r²SCAN run on Hg2Os2Hf3 (I4/mmm) finished: shear modulus = 55 GPa, Young's modulus = 144 GPa
r²SCAN run on Al4Co3 (R-3m) finished: density = 5.32 g/cm³, energy above competing phases = 100 meV/atom, cohesive energy = 4.47 eV/atom, states at Fermi level = 0.63 per eV per atom
GW (G0W0 from r2SCAN) run on OsAsP (Pmn21), start: r²SCAN finished: theoretical band gap = 1.10 eV
HSEsol run on Be2B2O5 (P21) finished: theoretical band gap = 10.11 eV
r²SCAN run on CuPt4 (I4/m) finished: density = 19.16 g/cm³, energy above competing phases = 32 meV/atom, cohesive energy = 5.41 eV/atom, states at Fermi level = 1.30 per eV per atom
r²SCAN run on GaAl3O6 (Ia-3) finished: bulk modulus = 233 GPa
the study of a defect (r2SCAN, against HSE06's band edges) run on CuAu-I AlInAs2, H interstitial (H_i) finished: defect's formation energy in mid-gap, under the growth that favours it = 1.92 eV
r2SCAN+rVV10 run on InN (indium mononitride) finished: density = 6.91 g/cm³, cohesive energy = 3.86 eV/atom [experimental value: density 6.88 g/cm³ (hexagonal, 298 K), cohesive energy 3.86 eV per atom (heats of formation)]
r2SCAN+rVV10 run on CrZn4N4S (I-4) finished: net magnetic moment = 0.00 μB per atom
r2SCAN+rVV10 run on NbTe2I2 (C2/m), (11-1)-oriented surface finished: surface energy = 0.20 J/m²
r2SCANh run on ReMo7Mg23CuN32 (P1) finished: volume = 12.7 Å³ per atom
the study of adsorption in HSE06+D4 (starting from r2SCAN's structures) run on Zr3Sn2N2 (R-3m), (0001) surface finished: adsorption energy of H by HSE06+D4 = -0.06 eV, adsorption energy of OH by HSE06+D4 = 0.11 eV, adsorption energy of H less that of OH by HSE06+D4 = -0.17 eV
r2SCAN+rVV10 run on Cu3P4S3I3 (Pnma) finished: bulk modulus = 23 GPa
r²SCAN run on hexagonal Gd2O3 (P-3m1) finished: largest atomic moment = 6.84 μB, magnetisation = 0.00 T, lead of parallel spins over the best other order = -5 meV per magnetic atom
r2SCAN+rVV10 run on Hf2CaSrO6 (P42/nmc) finished: volume = 13.1 Å³ per atom
the study of doping limits (r2SCAN, against HSE06's band edges) run on chalcopyrite cadmium silicon diarsenide finished: p-type doping limit above the valence-band top = -0.34 eV, n-type doping limit below the conduction-band bottom = 0.03 eV
r2SCANh run on AgBaLiTe2 (I-4m2) finished: formation energy = -1.27 eV per atom
r²SCAN run on InScAgNaO4 (P21/m), (101)-oriented surface finished: surface energy = 0.80 J/m²
r2SCAN+rVV10 run on GaN2H5F2 (Aem2) finished: volume = 7.6 Å³ per atom
r²SCAN run on AlTaCo2 (P63/mmc) finished: theoretical band gap = 0.00 eV
r²SCAN run on ErPt (Pm-3m) finished: formation energy = -1.37 eV per atom [experimental value: ErPt (Pnma): formation enthalpy -237 kJ/mol, or -1.23 eV/atom (powder, direct synthesis calorimetry)]
r²SCAN run on CoFeZr (Imma), (100)-oriented surface finished: surface energy = 2.52 J/m²
RPBE run on Ga2Pt3Er (P63/mmc), (0001)-oriented surface finished: adsorption energy of CO by RPBE = -0.80 eV
HSE06 run on double perovskite TaCoCa2O6 finished: theoretical band gap = 3.79 eV